Computed values

As measured, RuS2 (Pa-3) has a = 5.58 Å (pyrite) and a density of 6.26 g/cm³ (laurite, 298 K, X-ray cell volume). With r²SCAN, we obtain for pyrite-type ruthenium disulfide a unit-cell parameter a of 5.632 Å, a volumetric mass density of 6.142 g/cm³, a mean nearest-neighbor separation of 2.245 Å and a shortest interatomic distance d_min of 2.187 Å.
Experiment gives NiSi (Pnma) a density of 5.927 g/cm³ (X-ray). Calculations on epsilon-FeSi-type nickel monosilicide with PBE yield a unit-cell parameter a of 4.518 Å, a volumetric mass density of 6.249 g/cm³, a mean nearest-neighbor separation of 2.365 Å and a shortest interatomic distance d_min of 2.365 Å.
With PBEsol, we obtain for Cr substituting for Fe in L10 NiFe (space group P4/mmm) (12.5% Cr) (remark: doubtful) a unit-cell parameter a of 2.453 Å, a unit cell dimension c of 3.570 Å, a mean distance between the dopant and its 12 nearest neighbours of 2.469 Å and a volumetric strain based on volume per atom of -0.458 %.
With r²SCAN, we obtain for palladium incorporated on the lithium sublattice in L12 Au3Li (25% Pd) a unit-cell parameter a of 4.040 Å, a mean distance between the dopant and its 12 nearest neighbours of 2.875 Å and a volumetric strain based on volume per atom of 1.224 %.
As measured, GaSe (R3m) has a = 3.75, c = 24 Å (3-layer polytype). Calculations on gamma-gallium selenide with PBE+D3(BJ) yield a unit-cell parameter a of 3.773 Å and a unit cell dimension c of 23.75 Å.
Calculations on germanium incorporated on the silicon sublattice (7-fold site) in TiNiSi4 (titanium nickel silicide) (space group No. 166) (1 in 16) with PBEsol yield a unit-cell parameter a of 3.650 Å, a unit cell dimension c of 22.70 Å, a mean distance between the dopant and its 7 nearest neighbours of 2.518 Å and a volumetric strain based on volume per atom of 0.626 %.
In the lab, Ge3N4 (P63/m) shows a = 8.038, c = 3.074 Å (powder). In the lab, Ge3N4 (rhombohedral, R-3) shows a density of 5.25 g/cm³ (pycnometry). With PBEsol, we obtain for β-germanium nitride a unit-cell parameter a of 8.051 Å, a unit cell dimension c of 3.082 Å, a volumetric mass density of 5.258 g/cm³, a mean nearest-neighbor separation of 1.836 Å and a shortest interatomic distance d_min of 1.834 Å.
With r²SCAN, we obtain for antimony incorporated on the bismuth sublattice in yttrium platinum bismuthide (space group No. 216) (1 in 8) a unit-cell parameter a of 6.691 Å, a mean distance between the dopant and its 4 nearest neighbours of 2.837 Å and a volumetric strain based on volume per atom of -0.673 %.
Calculations on gallium incorporated on the germanium sublattice (site 1 of 2) in ordered Ge1.5Si1.5N4 (space group No. 5) (1 in 6) with PBE yield a unit-cell parameter a of 9.418 Å, a lattice parameter b of 6.728 Å, a unit cell dimension c of 6.623 Å, a mean distance between the dopant and its 4 nearest neighbours of 1.907 Å and a volumetric strain based on volume per atom of 0.844 %.
With PBE+D3(BJ), we obtain for ordered In0.5Ga0.5S (space group No. 187) a unit-cell parameter a of 3.729 Å and a unit cell dimension c of 15.78 Å.
Calculations on ordered Ga0.75Al0.25P0.75As0.25 (space group No. 8) with PBE yield a unit-cell parameter a of 13.05 Å, a lattice parameter b of 3.935 Å, a unit cell dimension c of 6.812 Å, a volumetric mass density of 3.897 g/cm³, a mean nearest-neighbor separation of 2.391 Å and a conventional-cell β of 100.0 degrees.
Calculations on CdZnW2O8 (space group P2) with PBE yield a unit-cell parameter a of 4.910 Å, a lattice parameter b of 5.973 Å, a unit cell dimension c of 5.050 Å and a conventional-cell β of 91.14 degrees.
Calculations on arsenic incorporated on the tellurium sublattice in S3 Sn1 Te1 Ti1 (space group No. 156) (1 in 4) with PBE+D3(BJ) yield a unit-cell parameter a of 3.577 Å, a unit cell dimension c of 11.93 Å, a mean distance between the dopant and its 3 nearest neighbours of 2.624 Å and a volumetric strain based on volume per atom of -1.435 %.
Calculations on hafnium incorporated on the scandium sublattice in YScTa2O8 (yttrium scandium tantalum oxide) (space group No. 3) (1 in 4) with r²SCAN yield a unit-cell parameter a of 4.979 Å, a lattice parameter b of 5.656 Å, a unit cell dimension c of 5.191 Å, a mean distance between the dopant and its 6 nearest neighbours of 2.117 Å and a volumetric strain based on volume per atom of -0.159 %.
With r²SCAN, we obtain for oxygen incorporated on the nitrogen sublattice (site 3 of 4) in Sc5AlN6 (scandium aluminum nitride) (space group No. 10) (1 in 12) a unit-cell parameter a of 5.460 Å, a lattice parameter b of 3.124 Å, a unit cell dimension c of 7.692 Å, a mean distance between the dopant and its 6 nearest neighbours of 2.264 Å and a volumetric strain based on volume per atom of -0.286 %.
With r²SCAN, we obtain for tellurium incorporated on the arsenic sublattice in As2 O1 Sr4 (space group No. 139) (1 in 10) a unit-cell parameter a of 4.871 Å, a unit cell dimension c of 16.42 Å, a mean distance between the dopant and its 9 nearest neighbours of 3.492 Å and a volumetric strain based on volume per atom of 0.930 %.
Calculations on antimony incorporated on the germanium sublattice (next to 3 Co and 6 Ti) in Co3 Ge2 Si1 Ti3 (space group No. 143) (1 in 6) with PBEsol yield a unit-cell parameter a of 6.082 Å, a unit cell dimension c of 3.738 Å, a mean distance between the dopant and its 9 nearest neighbours of 2.645 Å and a volumetric strain based on volume per atom of 2.023 %.
With PBEsol, we obtain for tellurium incorporated on the antimony sublattice (site 3 of 4) in KAlSb4 (potassium aluminum antimonide) (space group No. 62) (6.25% Te) a unit-cell parameter a of 10.15 Å, a lattice parameter b of 4.349 Å, a unit cell dimension c of 17.66 Å, a mean distance between the dopant and its 3 nearest neighbours of 2.820 Å and a volumetric strain based on volume per atom of 0.396 %.
With r²SCAN, we obtain for cobalt incorporated on the iron sublattice in marcasite iron ditelluride (space group No. 58) (12.5% Co) a unit-cell parameter a of 5.259 Å, a lattice parameter b of 6.242 Å, a unit cell dimension c of 3.880 Å, a mean distance between the dopant and its 6 nearest neighbours of 2.577 Å and a volumetric strain based on volume per atom of 0.392 %.
Calculations on ordered Cd0.5Mg0.5SnO3 (space group No. 146) with PBE yield a unit-cell parameter a of 5.456 Å, a unit cell dimension c of 14.64 Å, a volumetric mass density of 6.205 g/cm³, a mean nearest-neighbor separation of 2.094 Å and an average distance between Mg and its 3 nearest neighbours of 2.105 Å.
Calculations on HfWN2 (hafnium tungsten nitride) (space group No. 187) with PBEsol yield a unit-cell parameter a of 2.920 Å, a unit cell dimension c of 5.845 Å, a volumetric mass density of 15.02 g/cm³, a mean nearest-neighbor separation of 2.191 Å and a shortest interatomic distance d_min of 2.148 Å.
Calculations on indium incorporated on the hafnium sublattice (site 1 of 2) in ordered HfGe0.5Si0.5O4 (space group No. 82) (1 in 4) with PBE yield a unit-cell parameter a of 4.846 Å, a unit cell dimension c of 10.76 Å, a mean distance between the dopant and its 8 nearest neighbours of 2.296 Å and a volumetric strain based on volume per atom of 1.804 %.
With PBEsol, we obtain for ordered Hf0.6Zr0.4N (space group No. 12) a unit-cell parameter a of 10.60 Å, a lattice parameter b of 3.195 Å and a unit cell dimension c of 7.836 Å.
With r²SCAN, we obtain for chlorine incorporated on the bromine sublattice in wurtzite silver bromide (space group No. 186) (1 in 24) a unit-cell parameter a of 4.439 Å, a unit cell dimension c of 7.100 Å, a mean distance between the dopant and its 4 nearest neighbours of 2.602 Å and a volumetric strain based on volume per atom of -0.554 %.
Calculations on ScNbO4 (space group P21) with PBE yield a unit-cell parameter a of 3.698 Å, a lattice parameter b of 5.249 Å and a unit cell dimension c of 8.284 Å.
With PBEsol, we obtain for CdAl2S4 (space group I41/amd) a unit-cell parameter a of 7.253 Å and a unit cell dimension c of 10.25 Å.
Calculations on B2AlP2Sb (space group P3m1) with PBE yield a unit-cell parameter a of 3.611 Å and a unit cell dimension c of 9.025 Å.
Calculations on Sb substituting for W in WMo3Se2Te6 (space group P3m1) (1 in 4) with rVV10 yield a unit-cell parameter a of 3.575 Å, a unit cell dimension c of 27.84 Å, a mean distance between the dopant and its 6 nearest neighbours of 2.903 Å and a volumetric strain based on volume per atom of 1.917 %.
With r²SCAN, we obtain for Zr substituting for Hf in HfTiSi2 (space group Pmn21) (12.5% Zr) a unit-cell parameter a of 3.700 Å, a lattice parameter b of 6.695 Å, a unit cell dimension c of 5.133 Å, a mean distance between the dopant and its 7 nearest neighbours of 2.750 Å and a volumetric strain based on volume per atom of 0.302 %.
With PBE, we obtain for wurtzite aluminum antimonide a unit-cell parameter a of 4.395 Å and a unit cell dimension c of 7.232 Å.
With PBEsol, we obtain for indium incorporated on the germanium sublattice in Ge2 N4 Si1 (space group No. 122) (1 in 8) a unit-cell parameter a of 6.823 Å, a unit cell dimension c of 6.644 Å, a mean distance between the dopant and its 4 nearest neighbours of 2.077 Å and a volumetric strain based on volume per atom of 3.240 %.
With PBE, we obtain for HgZnSSe (space group P3m1) a unit-cell parameter a of 4.135 Å, a unit cell dimension c of 6.793 Å, a volumetric mass density of 6.222 g/cm³, a mean nearest-neighbor separation of 2.448 Å and an average distance between S and its 4 nearest neighbours of 2.521 Å.